Computed values

At the LDA level, ScGaN2 (space group P3m1) ((11-20) in-plane biaxial strain of +4.5%) (remark: doubtful) shows a hole mass (harmonic mean over directions) of 0.878 m_e.
At the PBE level, IGZO (space group R3m) ((0001) in-plane biaxial strain of +1%) shows a hole mass (harmonic mean over directions) of 1.101 m_e.
According to rev-vdW-DF2, Al2Ge4O11 (space group P-1) (+1% [010] uniaxial strain, lateral dimensions fixed) has a hole mass (harmonic mean over directions) of 3.260 m_e, an energy relative to the unstrained cell of 0.398 meV/atom and a uniaxial stress, positive in tension of 1.290 GPa.
At the PBE level, Ca2LuTaO6 (space group P4/mmm) (remark: doubtful) shows a hole mass (harmonic mean over directions) of 0.783 m_e.
At the PBE level, Sr2Cl2BrI (space group R3m) shows a hole mass (harmonic mean over directions) of 1.562 m_e.
According to WC, hafnium titanate (space group P21/c) (+2.25% shear, axes [001] and [010]) has a hole mass (harmonic mean over directions) of 2.548 m_e, an energy relative to the unstrained cell of 3.354 meV/atom and a shear stress of 4.186 GPa.
According to PBEsol, SrMgSe2 (space group R-3m) has a hole mass (harmonic mean over directions) of 0.340 m_e, a shear modulus (Hill average) of 30.36 GPa, a Young's modulus (Hill average) of 76.72 GPa, an elastic constant C11 of 89.92 GPa and an elastic constant C12 of 35.28 GPa.
At the revPBE level, Sc3InN4 (space group Cmmm) (-2% uniaxial strain along [001]) shows a hole mass (harmonic mean over directions) of 0.375 m_e.
At the SCAN level, h-boron nitride (space group P63/mmc) (remark: doubtful) shows a hole mass (harmonic mean over directions) of 0.963 m_e.
At the GLLB-SC level, Mg3ZnF8 (space group Pmmm) (remark: doubtful) shows a hole mass (harmonic mean over directions) of 2.292 m_e.
At the PBE level, In8TeSeS6 (space group Cm) (-1.5% biaxial strain in the (010) plane, other dimensions held) shows a hole mass (harmonic mean over directions) of 0.792 m_e.
At the r2SCAN level, InGaScAlO6 (space group Cm) (+2.4% biaxial (001) strain at constant perpendicular cell length) shows a hole mass (harmonic mean over directions) of 2.911 m_e.
At the PBEsol level, a two-dimensional structure of thallium iodide shows a hole mass (harmonic mean over directions) of 0.280 m_e.
According to PBE+D3(BJ), RbBiS2 (space group R-3m) has a hole mass (harmonic mean over directions) of 0.954 m_e.
In experiments on ZnSe (F-43m), the hole mass is 0.6 m_e (density-of-states). According to PBE, zinc selenide has a hole mass (harmonic mean over directions) of 0.221 m_e.
In experiments on CsPbBr3 (Pnma), the hole mass is 0.26 m_e (angle-resolved photoelectron spectroscopy). According to PBEsol, orthorhombic cesium lead bromide has a hole mass (harmonic mean over directions) of 1.439 m_e.
At the PBE level, BaPbTi2O6 (space group P4/mmm) (remark: doubtful) shows a hole mass (harmonic mean over directions) of 1.524 m_e.
At the PBE level, HfSi4C5 (space group I-4) shows a hole mass (harmonic mean over directions) of 1.270 m_e.
At the PBEsol level, MnTi2SnO6 (space group R3) (+1.5% biaxial strain in the (0001) plane) shows a hole mass (harmonic mean over directions) of 2.837 m_e, a largest spin moment on one atom of 4.337 μB, an energy relative to the unstrained cell of 4.526 meV/atom and a mean in-plane stress, positive in tension of 4.397 GPa.
According to mBJ, orthorhombic NaH2N (uniaxial strain ∥ [001]: +3%) (remark: doubtful) has a hole mass (harmonic mean over directions) of 4.427 m_e.
According to r2SCAN, Cs4BaBr6 (space group R-3c) (remark: doubtful) has a hole mass (harmonic mean over directions) of 2.409 m_e.
At the PBE level, Ca2WMoO8 (space group C2) ((010) in-plane biaxial strain of +0.5%) shows a hole mass (harmonic mean over directions) of 3.663 m_e, an energy relative to the unstrained cell of 0.222 meV/atom and a mean in-plane stress, positive in tension of 0.620 GPa.
According to r2SCAN, Sc3Ga2Al3N8 (space group Cm) has a hole mass (harmonic mean over directions) of 0.483 m_e.
At the GLLB-SC level, a sheet of GeS (-2.4% biaxial strain in its plane) shows a hole mass (harmonic mean over directions) of 0.696 m_e.